Computed values

In2Ga2Sb3As (space group P3m1) was studied in DFT-HSE06, where its volume equals 30 Å^3/atom.
Within PET-OMAD-S (machine-learned potential), cubic MgTi2Ir (space group Fm-3m) is found to have a volume of 16 Å^3/atom.
pyrite-type tin(IV) oxide (-0.5% [111] uniaxial strain) was studied in DFT-PBEsol, where its volume equals 11 Å^3/atom. As measured, unstrained SnO2 (P42/mnm) has a volume of 11.92 Å³/atom (diffraction).
orthorhombic Ca4SSe3 (space group Cmmm) ((001) plane strained biaxially by -3.6%) was studied in DFT-PBEsol, where its volume equals 23 Å^3/atom.
rhombohedral HgMg3S3Se (space group R3m) was studied in DFT-r2SCAN, where its volume equals 24 Å^3/atom.
Within PET-OMAD-S (machine-learned potential), Ca2HgNSb (space group P4/mmm) is found to have a volume of 21 Å^3/atom.
Within HSEsol, tetragonal CaFeC (space group P4/nmm) is found to have a volume of 16 Å^3/atom.
Within DFT-PBEsol, tetragonal TiZrCrRu (space group P4mm) is found to have a volume of 15 Å^3/atom.
Within rVV10, rhombohedral ditin trioxide (Sn2O3) (space group R-3) is found to have a volume of 17 Å^3/atom.
trigonal Ir2In3 (space group P-3m1) was studied in MS-PBEl, where its volume equals 19 Å^3/atom.
InAl4N4Sb (space group R3m) was studied in DFT-r2SCAN, where its volume equals 15 Å^3/atom.
Within DFT-PBEsol, Al2S3 (space group I41md) (remark: doubtful: two programs disagree under PBEsol) is found to have a volume of 24 Å^3/atom.
beta-SrGeP2O8 (+1% [010] uniaxial strain) was studied in DFT-PBEsol, where its volume equals 12 Å^3/atom. Experiment gives unstrained SrGeP2O8 (C2/c) a volume of 12.17 Å³/atom (293 K, diffraction).
NbIr (space group P4/mmm) (-1.6% biaxial strain in the (110) plane) was studied in N12, where its volume equals 15 Å^3/atom. In experiments on unstrained NbIr (P4/mmm), the volume is 15.65 Å³/atom (diffraction).
cubic AlPtCu4 (space group F-43m) was studied in PET-OMAD-S (machine-learned potential), where its volume equals 12 Å^3/atom.
NbMo5Ir2 (space group P-4m2) was studied in MACE-MPA-0 (machine-learned potential), where its volume equals 16 Å^3/atom.
Within PET-OMat-S (machine-learned potential), Hf2Ti2Al3 (space group P6/mmm) is found to have a volume of 18 Å^3/atom.
Within SCAN+rVV10, LuOsH6 (space group R-3m) is found to have a volume of 8 Å^3/atom.
monoclinic ScMo5 (space group C2/m) was studied in SevenNet-0 (machine-learned potential), where its volume equals 17 Å^3/atom.
tetragonal Ca4La4IrRu (space group I4/mmm) ((001) plane strained biaxially by +1%) was studied in PET-OMat-S (machine-learned potential), where its volume equals 37 Å^3/atom.
PdCuZn2 (space group Pmmn) was studied in optB86b-vdW, where its volume equals 13 Å^3/atom.
Within MACE-MPA-0 (machine-learned potential), rhombohedral Cd2HfSnO6 (space group R3) ((0001) plane strained biaxially by -1.5%) is found to have a volume of 13 Å^3/atom.
tetragonal CaCu2Ag2 (space group I4/mmm) was studied in PET-OMat-S (machine-learned potential), where its volume equals 19 Å^3/atom.
triclinic AgZn3InO5 (space group P1) was studied in MACE-MPA-0 (machine-learned potential), where its volume equals 14 Å^3/atom.
monoclinic aluminum orthoniobate (AlNbO4) (space group P2/c) ((100) plane strained biaxially by +2%) was studied in PET-MAD-S 1.6+D3(BJ) (machine-learned potential), where its volume equals 10 Å^3/atom.
Within DFT-r2SCAN, tetragonal LaMn2Ga2 (space group I4/mmm) (remark: not the ground state) is found to have a volume of 21 Å^3/atom.
Within DFT (LDA), Cr4AlInB4 (space group C2/m) is found to have a volume of 10 Å^3/atom.
Within r2SCAN+rVV10, trigonal BaCd2N2 (space group P-3m1) is found to have a volume of 18 Å^3/atom.
trigonal SrBiAsO6 (space group P312) ((0001) plane strained biaxially by -1.2%) was studied in PET-OMAD-S (machine-learned potential), where its volume equals 14 Å^3/atom.
cubic WNi4Cu (space group F-43m) was studied in DFT-r2SCAN, where its volume equals 11 Å^3/atom.
Within r2SCAN+rVV10, Cu3Ga (space group I4/mmm) is found to have a volume of 12 Å^3/atom.
Within DFT-PBEsol, rhombohedral ScAl3N4 (space group R3m) ((0001) plane strained biaxially by +0.75%) is found to have a volume of 12 Å^3/atom.